Computed values

At the MACE-MPA-0 (machine-learned potential) level, SrTi2SnO6 in P4/mmm (remark: without LO-TO splitting) shows a maximum zone-center phonon frequency (no LO-TO splitting) of 684 cm⁻¹. According to EAM (force field), intermetallic PtCo2Ni in P3m1 (-2.4% uniaxial strain along [1-100], other dimensions held) has a strain energy per atom of 5.842 meV per atom and a tension-positive uniaxial stress of -6.734 GPa. According to r2SCAN, the potassium indium hafnium oxide KInHf2O6 in P4/mmm (at 2.5 GPa) has a calculated Eg^dir of 0.897 eV. According to LAK, intermetallic MnNi3Al2 in I4/mmm (I4/mmm order with 67% unlike pairs) has a DOS within ~0.4 eV of EF of 0.519 states/eV per atom, a degree of spin polarisation around EF of -38.92 % and a maximum spin magnetic moment on a single atom of 3.777 μ_B. At the PBEsol+D3 level, demicheleite-(Cl) (bismuth sulfide chloride) shows an atomic volume of 23.9 Å³ per atom. As measured, BiSCl (Pnma) has a volume of 25.33 Å³/atom (diffraction). At the r2SCAN+rVV10 level, ScPbSbBr2 in P-6m2 (remark: doubtful) shows a directional harmonic mean hole mass ⟨1/mh*⟩⁻¹ of 2.013 m_e. According to r2SCANh, the magnesium cadmium oxide MgCd2O3 in P3m1 has a calculated Eg^dir of 1.381 eV. At the PBE level, rock-salt HgTe in Fm-3m shows a DOS within ~0.2 eV of EF of 0.552 states/eV per atom and an average Fermi velocity of 8.809 10⁵ m/s. According to optB88-vdW, the sodium cadmium selenide Na2Cd3Se4 in P-43m has an atomic volume of 29.2 Å³ per atom. According to LDA, CdS in P63mc (on the lattice of CdSe) has a G_Hill of 20.55 GPa, a Hill-averaged Young's modulus of 51.80 GPa, a C11 of 65.28 GPa, a C12 of 24.46 GPa and a C13 of 18.14 GPa. When unstrained CdS (P63mc) is measured, the shear modulus is 15 GPa, the Young's modulus is 41 GPa (polycrystal, 298 K) and the C11 is 90.7 GPa. When unstrained CdS (wurtzite, P63mc) is measured, the C12 is 50.4 GPa and the C13 is 45.67 GPa (single crystal, 300 K, adiabatic). At the revPBE level, Ni6GeSi5 in Pmm2 shows a DOS within ~0.4 eV of EF of 0.282 states/eV per atom. At the PBE+D3(BJ) level, MgCdSTe in P3m1 (+2% biaxial strain in the (0001) plane) shows an atomic volume of 29.5 Å³ per atom.